{"formula": "CdZnS2", "sg": "#115", "case": "+1% equibiaxial strain in (110)", "xc": "HSE06@PBE", "calculated band-gap energy [eV]": 2.3}
{"formula": "LiLaRu2O6", "sg": "#123", "case": "under 20 GPa", "xc": "DFT (PBE)", "remark": "doubtful", "spin polarization near the Fermi level [%]": 5.56, "maximum local spin moment [Bohr magnetons]": 0.222}
{"formula": "Li2TaNbO6", "sg": "R-3", "case": "+1.6% biaxial strain in the (0001) plane", "xc": "DFT (PBEsol)", "conduction-band effective mass [m0]": 0.59}
{"formula": "BaSrZr2O6", "sg": "#38", "xc": "DFT (PBE)", "conduction-band effective mass [m0]": 0.53}
{"formula": "BaTiO3 (barium metatitanate)", "sg": "#38", "case": "+1.2% equibiaxial strain in (001)", "xc": "PET-MAD-S 1.6 (machine-learned potential)", "volume [A^3/atom]": 13, "experiment": "unstrained BaTiO3 (Amm2): volume = 12.87 Å³/atom (diffraction)"}
{"formula": "HfGe2 (hafnium digermanide)", "sg": "#63", "case": "-0.5% equibiaxial strain in (001)", "xc": "DFT (r2SCAN)", "cell parameter a [angstrom]": 3.766, "b-axis lattice constant [angstrom]": 14.92, "unit cell dimension c [angstrom]": 3.757, "ρ_calc [g/cm³]": 10.19, "mean nearest-neighbor separation [angstrom]": 2.664, "minimum distance from Ge to its nearest neighbors [angstrom]": 2.582, "experiment": "HfGe2 (Cmcm): a = 3.815, b = 15.004, c = 3.78 Å (diffraction, on the paper's own axes)"}
{"formula": "AlGa2N3", "sg": "#36", "case": "uniaxial [010] strain of +1.2%", "xc": "WC", "volume [A^3/atom]": 11}
{"formula": "V6PtSi", "sg": "#200", "case": "-2.25% equibiaxial strain in (001), other strain components zero", "xc": "DFT (PBE)", "calculated band-gap energy [eV]": 0.0}
{"formula": "Hf8C5", "sg": "#166", "xc": "DFT (PBEsol)", "density of states N(E) averaged over approximately EF ± 0.4 eV [states/eV per atom]": 0.395}
{"formula": "Al3NPSb", "sg": "P3m1", "xc": "PET-MAD-S 1.6 (machine-learned potential)", "compression modulus [GPa]": 80}
{"formula": "Ba2HfO4", "sg": "I4/mmm", "xc": "DFT (PBE)", "static relative permittivity": 30}
{"formula": "WS3", "sg": "Pm-3m", "case": "+3% biaxial strain in the (001) plane", "xc": "SevenNet-0 (machine-learned potential)", "strain-induced change in total energy [meV per atom]": 29.29, "avg. in-plane stress (+ = tension) [GPa]": 5.479}